First-principles data

With HSE06 hybrid DFT, we obtain for Zr3TiHf2Ge4 in Amm2 a volume of 18.6 Å³/atom.
In the lab, unstrained C14H12N2O4 (P-1) shows a volume of 9.71 Å³/atom (173 K, diffraction). With PET-OMAD-S+D3(BJ) (machine-learned potential), we obtain for C₁₄H₁₂N₂O₄ in P1̄, No. 2 (-0.8% biaxial strain in the (001) plane) a volume of 8.9 Å³/atom.
With DFT (PBEsol), we obtain for WIr2Co in Cmcm a volume of 13.4 Å³/atom.
With HSE06 hybrid DFT, we obtain for Hf₅WCo₄ in P4/mmm, No. 123 a volume of 16.9 Å³/atom.